DFT results

1. Al2 As1 P3 Sb2 (space group Amm2): PBE density 3.777 g/cm³, average nearest-neighbor distance 2.462 Å, cell length a 4.083 Å, lattice parameter b 7.985 Å, unit cell dimension c 12.55 Å, average distance from the Sb site to its 4 nearest neighbors 2.765 Å
2. Ag1 In1 (space group P2/m): r2SCAN density 8.909 g/cm³, average nearest-neighbor distance 2.913 Å
3. Co6 Ta1 W1 (space group P4/mmm): PBEsol density 13.13 g/cm³, average nearest-neighbor distance 2.501 Å, cell length a 3.567 Å, unit cell dimension c 7.136 Å, average distance from the W site to its 12 nearest neighbors 2.503 Å
4. Si8 Ta3 W1 (space group Immm): PBE density 9.100 g/cm³, average nearest-neighbor distance 2.666 Å, cell length a 4.625 Å, lattice parameter b 8.115 Å, unit cell dimension c 9.251 Å, average distance from the Ta site to its 10 nearest neighbors 2.689 Å
5. S4 Sn1 Zn3 (space group Pm): rev-vdW-DF2 density 3.814 g/cm³, average nearest-neighbor distance 2.325 Å, cell length a 5.286 Å, lattice parameter b 3.823 Å, unit cell dimension c 9.774 Å, β angle of the conventional unit cell 102.4 °
6. 4H-Ge (space group P63/mmc): PBE density 5.058 g/cm³, average nearest-neighbor distance 2.488 Å, cell length a 4.066 Å, unit cell dimension c 13.32 Å, minimum distance from Ge to any other atom 2.485 Å [measured: a = 3.99, c = 13.107 Å (4-layer polytype, powder X-ray diffraction refinement); Ge (α, Fd-3m): density 5.32 g/cm³]
7. Bi2 O6 Pb1 Zr1 (space group R3): LDA density 8.946 g/cm³, average nearest-neighbor distance 2.175 Å, cell length a 5.980 Å, unit cell dimension c 14.61 Å, average distance from the Zr site to its 6 nearest neighbors 2.113 Å
8. Zn2SSe (space group P-4m2): PBEsol density 4.829 g/cm³, average nearest-neighbor distance 2.361 Å
9. La1 Pb2 (space group P6/mmm): PBEsol density 10.02 g/cm³, average nearest-neighbor distance 3.286 Å, cell length a 5.447 Å, unit cell dimension c 3.569 Å, average distance from the Pb site to its 3 nearest neighbors 3.145 Å
10. Fe1 Te2 Zn1 (space group R3m): LDA (remark: not the ground state) density 6.157 g/cm³, average nearest-neighbor distance 2.525 Å, cell length a 4.147 Å, unit cell dimension c 20.45 Å, average distance from the Fe site to its 4 nearest neighbors 2.508 Å
11. cobalt chloride (CoCl2) (space group P-3m1): rev-vdW-DF2 density 3.619 g/cm³, average nearest-neighbor distance 2.414 Å, cell length a 3.477 Å, unit cell dimension c 5.690 Å, average distance from the Cl site to its 3 nearest neighbors 2.414 Å [measured: CoCl2 (hexagonal, R-3m): density 3.36 g/cm³ (298 K)]
12. La1 Ni2 Se6 Y1 (space group P4/mmm): PBE density 6.311 g/cm³, average nearest-neighbor distance 2.558 Å, cell length a 4.707 Å, unit cell dimension c 9.724 Å, average distance from the Se site to its 2 nearest neighbors 2.399 Å
13. Al1 In2 O6 Sc1 (space group P4/mmm): PBE density 5.557 g/cm³, average nearest-neighbor distance 2.053 Å, cell length a 3.925 Å, unit cell dimension c 7.711 Å, average distance from the In site to its 12 nearest neighbors 2.760 Å
14. Al1 As3 B2 N6 (space group Amm2): rev-vdW-DF2 density 4.204 g/cm³, average nearest-neighbor distance 1.658 Å, cell length a 5.482 Å, lattice parameter b 2.833 Å, unit cell dimension c 18.18 Å, average distance from the As site to its 3 nearest neighbors 2.067 Å
15. La1 Nb1 O8 Si2 (space group I-4m2): PBE density 4.756 g/cm³, average nearest-neighbor distance 1.753 Å, cell length a 6.945 Å, unit cell dimension c 6.023 Å, average distance from the La site to its 8 nearest neighbors 2.406 Å
16. Al1 Au1 Cr4 S8 (space group F-43m), opposite spins on successive (001) layers: PBE density 4.481 g/cm³, average nearest-neighbor distance 2.342 Å
17. Al1 In5 N6 (space group P3m1): PBEsol density 6.480 g/cm³, average nearest-neighbor distance 2.084 Å, cell length a 3.463 Å, unit cell dimension c 16.91 Å, average distance from the In site to its 4 nearest neighbors 2.141 Å
18. cubic molybdenum monocarbide (space group Fm-3m): PBE density 8.632 g/cm³, average nearest-neighbor distance 2.182 Å, cell length a 4.363 Å, average distance from the Mo site to its 6 nearest neighbors 2.182 Å [measured: density 9.15 g/cm³ (fcc), a = 4.28 Å (α, cubic)]
19. cubic SrTiO3 (space group Pm-3m), +2.4% biaxial strain in the (110) plane: PBEsol density 4.987 g/cm³, average nearest-neighbor distance 2.116 Å, min. O–1NN distance 1.957 Å, maximum distance from O to its first-shell neighbors 1.995 Å, lattice strain Δd/d0 of the (110) planes -1.458 % [measured: unstrained SrTiO3 (Pm-3m): density 5.13 g/cm³ (synthetic)]
20. As1 In2 Sb1 (space group P-4m2): PBEsol density 5.639 g/cm³, average nearest-neighbor distance 2.703 Å, cell length a 4.462 Å, unit cell dimension c 6.305 Å, average distance from the In site to its 4 nearest neighbors 2.733 Å
21. Li1 O6 Te2 (space group Fd-3m): PBE density 4.160 g/cm³, average nearest-neighbor distance 2.127 Å, cell length a 10.46 Å, average distance from the Li site to its 6 nearest neighbors 3.166 Å
22. Ga4 S3 Se1 (space group P-3m1), P-3m1-type order, 17% pairs of dissimilar atoms: PBE+D3(BJ) density 4.196 g/cm³, average nearest-neighbor distance 2.387 Å, cell length a 3.650 Å, unit cell dimension c 31.15 Å
23. GaAlAs2 (space group P3m1): PBEsol density 4.485 g/cm³, average nearest-neighbor distance 2.454 Å, cell length a 4.001 Å, unit cell dimension c 19.76 Å, average distance from the As site to its 4 nearest neighbors 2.456 Å
24. Mo2 N3 W1 (space group Cm): r2SCAN density 11.51 g/cm³, average nearest-neighbor distance 2.165 Å, cell length a 12.46 Å, lattice parameter b 2.844 Å, unit cell dimension c 7.557 Å, β angle of the conventional unit cell 115.8 °